When cubic SrF₂ [No. 225] (biaxially strained by -1.6% in the (001) plane) is calculated with LDA (remark: without LO-TO splitting), the highest Γ-point phonon frequency is 322 cm⁻¹. In the lab, unstrained SrF2 (fluorite, Fm-3m) shows a highest zone-centre phonon of 383 cm⁻¹ (300 K).

We ran LDA on B2 ScIr [No. 221] and found that its atomic volume is 16 Å³ per atom. In the lab, it shows a volume of 16.48 Å³/atom (diffraction).

When NiCuAl₂ [No. 123] is calculated with r2SCAN, the wavenumber of the lowest-lying optical phonon at the Brillouin zone centre (negative if imaginary) is 157.2 cm⁻¹, the 300 K lattice-scattering resistivity in the basal plane is 5.529 micro-ohm cm, the phonon contribution to the c-axis resistivity at room temperature is 6.074 micro-ohm cm, the total EPC strength λ is 0.229 and the electronic mean free path ℓ at room temperature is 23.20 nm.

When Al₃P₂N [No. 156] is calculated with PBEsol, the enthalpy of formation is -0.6 eV/atom.